formula & symmetry & case & method & remark & result & experiment \\
\hline
WCuSr$_{2}$O$_{6}$ & C2/m, monoclinic & - & r2SCAN meta-GGA & - & lattice parameter a 10.06 Å; lattice constant b 5.444 Å; unit cell dimension c 5.483 Å; density ρ 6.839 g/cm³; mean NN distance 2.040 Å; angle β between the conventional lattice vectors a and c 123.0 deg & - \\
CuAu$_{3}$Sc$_{4}$ & P4/mmm, tetragonal & - & r2SCAN meta-GGA & - & lattice parameter a 3.350 Å; unit cell dimension c 13.43 Å; density ρ 9.192 g/cm³; mean NN distance 2.893 Å; shortest Cu–X distance (X in the first shell) 2.846 Å; longest Cu bond length in the first coordination shell 2.846 Å & - \\
BaV3O8 & C2/m & - & r2SCAN meta-GGA & - & lattice parameter a 8.743 Å; lattice constant b 5.521 Å; unit cell dimension c 7.538 Å; density ρ 3.824 g/cm³; mean NN distance 1.808 Å; angle β between the conventional lattice vectors a and c 93.44 deg & - \\
Zn$_{3}$STe$_{2}$ & C222, orthorhombic & C222 atomic arrangement & HSE06 hybrid DFT & - & lattice parameter a 4.243 Å; lattice constant b 7.019 Å; unit cell dimension c 9.366 Å; density ρ 5.756 g/cm³; mean NN distance 2.556 Å & - \\
AlAs & - & - & r2SCAN meta-GGA & - & lattice parameter a 5.678 Å; density ρ 3.698 g/cm³; mean NN distance 2.459 Å & a = 5.662 Å (cubic), density 3.76 g/cm³ (zincblende) \\
VTaP$_{2}$O$_{10}$ & P4mm, tetragonal & at 6 gigapascals & HSE06 hybrid DFT & - & lattice parameter a 6.227 Å; unit cell dimension c 3.997 Å; density ρ 4.863 g/cm³; mean NN distance 1.562 Å; shortest O–X distance (X in the first shell) 1.507 Å; longest O bond length in the first coordination shell 1.799 Å & - \\
GaMn$_{3}$Sc$_{2}$ & R$\bar{3}$m, rhombohedral & at 5 gigapascals & r2SCAN meta-GGA & - & lattice parameter a 4.803 Å; unit cell dimension c 12.56 Å; density ρ 6.440 g/cm³; mean NN distance 2.563 Å; average nearest-neighbor distance at the 16-coordinate Sc site 2.914 Å & - \\
HgSiSe & P3m1, trigonal & at 3 gigapascals & DFT (PBEsol) & - & lattice parameter a 3.626 Å; unit cell dimension c 5.365 Å; density ρ 8.364 g/cm³; mean NN distance 2.601 Å; shortest Se–X distance (X in the first shell) 2.528 Å; longest Se bond length in the first coordination shell 2.528 Å & - \\
D022 Pd$_{3}$Ta & - & - & r2SCAN meta-GGA & - & lattice parameter a 3.901 Å; unit cell dimension c 8.015 Å; density ρ 13.62 g/cm³; mean NN distance 2.759 Å; shortest Pd–X distance (X in the first shell) 2.759 Å; longest Pd bond length in the first coordination shell 2.796 Å & a = 3.88, c = 7.978 Å (D022) \\
AlIn$_{4}$P$_{4}$Sb & Imm2, orthorhombic & - & r2SCAN meta-GGA & - & lattice parameter a 4.202 Å; lattice constant b 4.203 Å; unit cell dimension c 29.69 Å; density ρ 4.636 g/cm³; mean NN distance 2.543 Å; shortest Al–X distance (X in the first shell) 2.427 Å & - \\
C$_{12}$H$_{8}$N$_{2}$O$_{4}$ & P$\bar{1}$, triclinic & at 4 gigapascals & HSE06+D3 & - & lattice parameter a 3.416 Å; lattice constant b 6.015 Å; unit cell dimension c 10.52 Å; density ρ 1.920 g/cm³; mean NN distance 1.157 Å; shortest N–X distance (X in the first shell) 1.319 Å & C12H8N2O4 (P-1): a = 3.738, b = 6.393, c = 10.779 Å (single crystal, 298 K, single-crystal X-ray diffraction, on the paper's own axes) \\
Cu2Au3Sn & Cmmm & - & DFT (PBEsol) & - & lattice parameter a 4.154 Å; lattice constant b 12.23 Å; unit cell dimension c 3.801 Å; density ρ 14.39 g/cm³; mean NN distance 2.729 Å & - \\
PdAu3Ga6 & P3m1 & at 16 GPa & r2SCAN meta-GGA & - & lattice parameter a 3.842 Å; unit cell dimension c 12.75 Å; density ρ 11.37 g/cm³; mean NN distance 2.500 Å; shortest Pd–X distance (X in the first shell) 2.446 Å; longest Pd bond length in the first coordination shell 2.653 Å & - \\
SnPt$_{4}$Sr$_{2}$GeSi$_{2}$ & P$\bar{4}$m2, tetragonal & - & r2SCAN meta-GGA & - & lattice parameter a 4.387 Å; unit cell dimension c 10.27 Å; density ρ 10.11 g/cm³; mean NN distance 2.653 Å; shortest Si–X distance (X in the first shell) 2.399 Å; longest Si bond length in the first coordination shell 2.492 Å & - \\
Al$_{2}$Ga$_{3}$In$_{2}$P$_{7}$ & R3m, rhombohedral & - & HSE06 hybrid DFT & - & lattice parameter a 3.948 Å; unit cell dimension c 67.90 Å; density ρ 3.857 g/cm³; mean NN distance 2.385 Å & - \\
AmOCl & P4/nmm, tetragonal & +0.75% [110] uniaxial strain & DFT (PBEsol) & - & lattice parameter a 3.961 Å; unit cell dimension c 6.649 Å; density ρ 9.378 g/cm³; mean NN distance 2.539 Å; shortest O–X distance (X in the first shell) 2.298 Å; longest O bond length in the first coordination shell 2.298 Å & unstrained AmOCl (P4/nmm): a = 4 Å; unstrained AmOCl (tetragonal, P4/nmm): density 8.96 g/cm³ (298 K) \\
Al$_{2}$GaBN$_{4}$ & Imm2, orthorhombic & - & r2SCAN meta-GGA & - & lattice parameter a 2.960 Å; lattice constant b 10.37 Å; unit cell dimension c 5.208 Å; density ρ 3.956 g/cm³; mean NN distance 1.687 Å & - \\
Sn$_{2}$VSe$_{6}$ & C2/m, monoclinic & +1% [010] uniaxial strain & r2SCAN+D3(BJ) & - & lattice parameter a 19.72 Å; lattice constant b 3.742 Å; unit cell dimension c 5.917 Å; density ρ 5.796 g/cm³; mean NN distance 2.613 Å; shortest V–X distance (X in the first shell) 2.540 Å & - \\
Zn$_{3}$MgCdO$_{5}$ & P1, triclinic & - & HSE06 hybrid DFT & - & lattice parameter a 4.689 Å; lattice constant b 5.715 Å; unit cell dimension c 5.720 Å; density ρ 5.376 g/cm³; mean NN distance 1.998 Å; shortest O–X distance (X in the first shell) 1.963 Å & - \\
α-UB$_{2}$C & - & - & DFT (PBEsol) & - & lattice parameter a 5.982 Å; lattice constant b 3.439 Å; unit cell dimension c 4.067 Å; density ρ 10.78 g/cm³; mean NN distance 1.737 Å & a = 6.034, b = 3.518, c = 4.107 Å (powder diffraction, on the paper's own axes) \\
AlFe$_{14}$Mn & Cmmm, orthorhombic & +1% [001] uniaxial strain & DFT (PBEsol) & - & lattice parameter a 5.567 Å; lattice constant b 7.913 Å; unit cell dimension c 7.985 Å; density ρ 8.154 g/cm³; mean NN distance 2.411 Å; shortest Al–X distance (X in the first shell) 2.419 Å & - \\
Sn$_{6}$Ge$_{5}$Si & P3m1, trigonal & -1.6% equibiaxial strain in (0001) & r2SCAN meta-GGA & - & lattice parameter a 4.232 Å; unit cell dimension c 21.60 Å; density ρ 5.469 g/cm³; mean NN distance 2.598 Å; shortest Ge–X distance (X in the first shell) 2.490 Å; longest Ge bond length in the first coordination shell 2.655 Å & - \\
RuO4 & C2/c & +2% biaxial strain in the (001) plane & HSE06+D3 & - & lattice parameter a 9.591 Å; lattice constant b 4.607 Å; unit cell dimension c 8.578 Å; density ρ 3.246 g/cm³; mean NN distance 1.670 Å; shortest O–X distance (X in the first shell) 1.670 Å & unstrained RuO4 (monoclinic, C2/c): density 3.29 g/cm³ (relative density) \\
Ta$_{2}$Li$_{2}$SeTe$_{3}$ & P3m1, trigonal & at 1 gigapascals & HSE06 hybrid DFT & - & lattice parameter a 3.644 Å; unit cell dimension c 14.44 Å; density ρ 8.376 g/cm³; mean NN distance 2.726 Å; shortest Ta–X distance (X in the first shell) 2.637 Å; longest Ta bond length in the first coordination shell 2.771 Å & - \\
RhTi & P4/mmm, tetragonal & - & r2SCAN meta-GGA & doubtful: the cell's symmetry or starting geometry may have kept it from a lower structure & lattice parameter a 3.165 Å; unit cell dimension c 2.955 Å & a = 2.95, c = 3.36 Å (tetragonally distorted CsCl type) \\
Zn$_{3}$SrBa$_{3}$F$_{14}$ & P31m, trigonal & - & r2SCAN meta-GGA & - & lattice parameter a 7.018 Å; unit cell dimension c 7.318 Å; density ρ 5.116 g/cm³; mean NN distance 2.163 Å & - \\
SnMg$_{2}$SiN$_{4}$ & I$\bar{4}$, tetragonal & +2% [001] uniaxial strain & DFT (PBEsol) & - & lattice parameter a 4.674 Å; unit cell dimension c 8.974 Å; density ρ 4.259 g/cm³; mean NN distance 1.887 Å; shortest Mg–X distance (X in the first shell) 2.076 Å; longest Mg bond length in the first coordination shell 2.112 Å & - \\
beta-InSe & P63/mmc & +1% biaxial strain in the (0001) plane & r2SCAN+D3(BJ) & - & lattice parameter a 4.061 Å; unit cell dimension c 16.84 Å; density ρ 5.351 g/cm³; mean NN distance 2.654 Å; shortest In–X distance (X in the first shell) 2.654 Å; longest In bond length in the first coordination shell 2.789 Å & unstrained InSe (beta polytype, hexagonal, P63/mmc): a = 4.005, c = 16.66 Å (single crystal, X-ray diffraction); unstrained InSe (hexagonal, P63/mmc): density 5.55 g/cm³ \\
CaAs & P$\bar{6}$2m, hexagonal & -1% [0001] uniaxial strain & r2SCAN meta-GGA & - & lattice parameter a 7.884 Å; unit cell dimension c 5.867 Å; density ρ 3.628 g/cm³; mean NN distance 2.770 Å; shortest As–X distance (X in the first shell) 2.497 Å; longest As bond length in the first coordination shell 2.550 Å & unstrained CaAs (P-62m): a = 7.858, c = 5.921 Å (diffraction) \\
Al$_{2}$NP & R3m, rhombohedral & at 6 gigapascals & r2SCAN meta-GGA & - & lattice parameter a 3.400 Å; unit cell dimension c 17.16 Å; density ρ 2.869 g/cm³; mean NN distance 2.000 Å; shortest P–X distance (X in the first shell) 2.218 Å; longest P bond length in the first coordination shell 2.302 Å & - \\
C$_{20}$H$_{16}$Cl$_{4}$Cu$_{4}$As$_{4}$ & P$\bar{1}$, triclinic & - & r2SCAN+D3(BJ) & doubtful: two programs disagree under rVV10 & lattice parameter a 7.557 Å & - \\
C$_{4}$H$_{12}$Br$_{6}$O$_{4}$Ta$_{2}$ & P$\bar{1}$, triclinic & - & HSE06+D3 & - & lattice parameter a 6.641 Å; lattice constant b 7.259 Å; unit cell dimension c 9.511 Å; density ρ 3.722 g/cm³; mean NN distance 1.492 Å; shortest Ta–X distance (X in the first shell) 1.812 Å & a = 6.51, b = 7.174, c = 9.206 Å (100 K, X-ray diffraction, on the paper's own axes) \\